Simulation summary

NaNiTiF7 in Imma by r2SCAN → net magnetic moment μ 0.00 μ_B/atom
CoO(OH)2 in P2_12_12_1 by r2SCAN+U+rVV10 → largest atom-resolved magnetic moment 0.63 Bohr magnetons, μ_0M 0.00 T, lowest energy among non-FM spin configurations, referenced to FM -37 meV per magnetic atom
KNi3Se6 in P-31m by r2SCAN+rVV10 (remark: the magnetic order is undecided) → net magnetic moment μ 0.10 μ_B/atom
cesium tellurium bromide (Cs2TeBr6) in P-3m1 by r2SCAN+rVV10 → ΔE_f -1.23 eV atom⁻¹
NaZn4Sb3 in P-6m2 by r2SCAN+rVV10 → mean atomic volume 24.6 Å^3/atom [measured: NaZn4Sb3 (P63/mmc): volume = 24.94 Å³/atom (295 K, diffraction)]
BaCu2Cl6 in P21 by r2SCAN+rVV10 → net magnetic moment μ 0.00 μ_B/atom
aluminum metaphosphate (AlP3O9) in I-42d by r2SCAN+rVV10 → net magnetic moment μ 0.00 μ_B/atom
Sr3Ge4O5Se6 in Cm by HSE06 → theoretical energy band gap 3.33 eV